{"formula": "tetragonal Cs2CoCrO4", "sg": "I-4", "xc": "r2SCAN+rVV10", "largest atomic moment [μB]": 2.34, "magnetisation [T]": 0.08, "lead of parallel spins over the best other order [meV per magnetic atom]": -87}
{"formula": "tetragonal SrMoF4", "sg": "I4/mcm", "xc": "r2SCAN+U", "remark": "the magnetic order is undecided", "largest atomic moment [μB]": 2.26, "magnetisation [T]": 0.49, "lead of parallel spins over the best other order [meV per magnetic atom]": 0.0}
{"formula": "monoclinic gadolinium tantalate", "sg": "P2/c", "measured": "GdTaO4 (C2/c): saturation moment per atom 1.147 μB (powder, saturating magnetisation at 2 K and 9 T)", "xc": "r2SCAN+rVV10", "largest atomic moment [μB]": 6.87, "magnetisation [T]": 0.00, "lead of parallel spins over the best other order [meV per magnetic atom]": -1}
{"formula": "Mn3Fe2Ta2O12", "sg": "P1", "xc": "r²SCAN", "largest atomic moment [μB]": 3.85, "magnetisation [T]": 0.00, "lead of parallel spins over the best other order [meV per magnetic atom]": -135}
{"formula": "orthorhombic CsCoS2", "sg": "Immm", "xc": "r²SCAN", "largest atomic moment [μB]": 2.25, "magnetisation [T]": 0.00, "lead of parallel spins over the best other order [meV per magnetic atom]": -45.9}
{"formula": "tetragonal La4PbBi", "sg": "I4mm", "xc": "r²SCAN", "largest atomic moment [μB]": 0.42, "magnetisation [T]": 0.15, "size of the spin polarisation at Fermi level [%]": 25, "lead of parallel spins over the best other order [meV per magnetic atom]": 7}
{"formula": "FeO(OH)", "sg": "P31m", "measured": "FeO(OH) (α (goethite), Pnma): ordered moment 4 μB (for Fe); FeO(OH) (goethite, Pnma): saturation magnetisation 0.0025 T (weak moment from uncompensated spins at vacancies)", "xc": "r2SCAN+U", "largest atomic moment [μB]": 3.94, "magnetisation [T]": 0.58, "lead of parallel spins over the best other order [meV per magnetic atom]": -200}
{"formula": "tetragonal Rh2CoSb", "measured": "ordered moment 1.95 μB (single crystal, for Co, 25 K, XMCD sum rules), saturation moment per atom 0.65 μB (tetragonal D0_22 Heusler, single crystal, 2 K, magnetometry)", "xc": "GGA-PBE", "largest atomic moment [μB]": 1.69, "magnetisation [T]": 0.41, "size of the spin polarisation at Fermi level [%]": 4, "lead of parallel spins over the best other order [meV per magnetic atom]": 67}
{"formula": "hexagonal ordered Ba0.5Sr0.5MnO3", "sg": "P-6m2", "xc": "r2SCAN+U", "largest atomic moment [μB]": 2.53, "magnetisation [T]": 0.00, "lead of parallel spins over the best other order [meV per magnetic atom]": -110}
{"formula": "orthorhombic CuHCl2F", "sg": "Pnma", "xc": "r²SCAN", "remark": "the magnetic order is undecided", "largest atomic moment [μB]": 0.58, "magnetisation [T]": 0.13, "lead of parallel spins over the best other order [meV per magnetic atom]": 0.0}
{"formula": "RbNiBr3", "sg": "P63/mmc", "xc": "r²SCAN", "largest atomic moment [μB]": 1.54, "magnetisation [T]": 0.00, "lead of parallel spins over the best other order [meV per magnetic atom]": -10}
{"formula": "tetragonal La7Ni2B4C7", "sg": "I4/mmm", "xc": "r²SCAN", "largest atomic moment [μB]": 0.09, "magnetisation [T]": 0.01, "size of the spin polarisation at Fermi level [%]": 3, "lead of parallel spins over the best other order [meV per magnetic atom]": 0.0}
{"formula": "rhombohedral magnesium ferrite", "sg": "R3m", "measured": "MgFe2O4 (spinel, Fd-3m): ordered moment 2.48 μB (for Fe, Fe3+ on octahedral B site, 14 mol% Mg on A sites, neutron diffraction), saturation magnetisation 0.138 T (298 K, depends on heat treatment)", "xc": "r²SCAN", "largest atomic moment [μB]": 3.86, "magnetisation [T]": 0.79, "lead of parallel spins over the best other order [meV per magnetic atom]": -191}
{"formula": "orthorhombic MnMoCl5", "sg": "C222_1", "xc": "r2SCAN+U+rVV10", "largest atomic moment [μB]": 4.38, "magnetisation [T]": 0.00, "lead of parallel spins over the best other order [meV per magnetic atom]": -115}
{"formula": "RbGd2F7", "sg": "C2/m", "xc": "GGA-PBE", "largest atomic moment [μB]": 6.83, "magnetisation [T]": 0.00, "lead of parallel spins over the best other order [meV per magnetic atom]": 0.0}
{"formula": "monoclinic CuAlF6", "sg": "P2_1/c", "xc": "GGA-PBE", "largest atomic moment [μB]": 0.96, "magnetisation [T]": 0.00, "lead of parallel spins over the best other order [meV per magnetic atom]": -145}
{"formula": "rhombohedral Gd4N3H2F", "sg": "R3m", "xc": "r²SCAN", "largest atomic moment [μB]": 6.90, "magnetisation [T]": 2.41, "lead of parallel spins over the best other order [meV per magnetic atom]": 0.0}
{"formula": "hexagonal Lu2FeIr3", "sg": "P6_3/mmc", "xc": "r²SCAN", "largest atomic moment [μB]": 3.06, "magnetisation [T]": 0.00, "size of the spin polarisation at Fermi level [%]": 0.0, "lead of parallel spins over the best other order [meV per magnetic atom]": -54}
{"formula": "monoclinic Ni9O10", "sg": "C2/m", "xc": "r2SCAN+U", "largest atomic moment [μB]": 1.66, "lead of parallel spins over the best other order [meV per magnetic atom]": -64}
{"formula": "tetragonal TiCoH5", "sg": "P4/mmm", "xc": "r²SCAN", "largest atomic moment [μB]": 1.42, "magnetisation [T]": 0.00, "size of the spin polarisation at Fermi level [%]": 0.0, "lead of parallel spins over the best other order [meV per magnetic atom]": -88}
{"formula": "Mg2MnAs2", "sg": "P-3m1", "xc": "r²SCAN", "largest atomic moment [μB]": 4.50, "magnetisation [T]": 0.00, "lead of parallel spins over the best other order [meV per magnetic atom]": -14}
{"formula": "tetragonal Pt2CrO6", "sg": "P4_2/mnm", "xc": "r2SCAN+U", "largest atomic moment [μB]": 2.17, "magnetisation [T]": 0.25, "size of the spin polarisation at Fermi level [%]": 99, "lead of parallel spins over the best other order [meV per magnetic atom]": 41}
{"formula": "Li2DyVO4", "sg": "Cmmm", "xc": "r²SCAN", "remark": "4f moments left out", "largest atomic moment [μB]": 1.40, "magnetisation [T]": 0.00, "lead of parallel spins over the best other order [meV per magnetic atom]": -79}
{"formula": "tetragonal Ni2O(PO4)", "sg": "I4_1/amd", "xc": "GGA-PBE", "largest atomic moment [μB]": 1.25, "magnetisation [T]": 0.00, "size of the spin polarisation at Fermi level [%]": 0.0, "lead of parallel spins over the best other order [meV per magnetic atom]": -25}